MgPb₃S₂SeTe in P1 by DFT-PBEsol → atomic volume 26.4 Å³/atom
Nb3VB4 in Cm by DFT-PBEsol → atomic volume 10.7 Å³/atom
Li2ZnSi in P63/mmc by DFT (LDA) → atomic volume 14.8 Å³/atom; vs experimental value: Li2ZnSi (P-3m1): volume = 16.06 Å³/atom (diffraction)
Ag₂Nb₃ in Fmmm by HISS → atomic volume 17.6 Å³/atom
ordered NaBr₀.₅Cl₀.₅ in P4/mmm by DFT (LDA) → atomic volume 22.8 Å³/atom
ordered LaZr₀.₇₅Ti₀.₂₅Si in I-42m by PET-OMAD-S (machine-learned potential) → atomic volume 23.4 Å³/atom
O₆YZn₂ in P-31m by SevenNet-l3i5 (machine-learned potential) (remark: doubtful: it relaxed to a cell whose proportions differ from the given one's by over 8%) → atomic volume 12.4 Å³/atom
Ni₃Pd in C2/m by DFT-PBEsol → atomic volume 11.6 Å³/atom
Sc4RhCu2Ga in R-3m by PET-OMat-S (machine-learned potential) → atomic volume 17.6 Å³/atom
AsAtSr₂ in R-3m by PET-MAD-S 1.6 (machine-learned potential) → atomic volume 38.1 Å³/atom
CoIr₃Pd₂Y₈ in Pm by DFT-HSE06 → atomic volume 22.5 Å³/atom
AgPt₅ in P4/mmm by DFT-PBEsol → atomic volume 15.3 Å³/atom
O₄RhSb in P2₁/c by SevenNet-l3i5 (machine-learned potential) → atomic volume 11.7 Å³/atom
Ir3S2 in R32 by PET-OMAD-S (machine-learned potential) → atomic volume 15.7 Å³/atom
Y3ScAl4 in Im-3m by DFT-r2SCAN → atomic volume 22.4 Å³/atom
Ag₃Te in P6₃/mmc by DFT-PBEsol → atomic volume 19.5 Å³/atom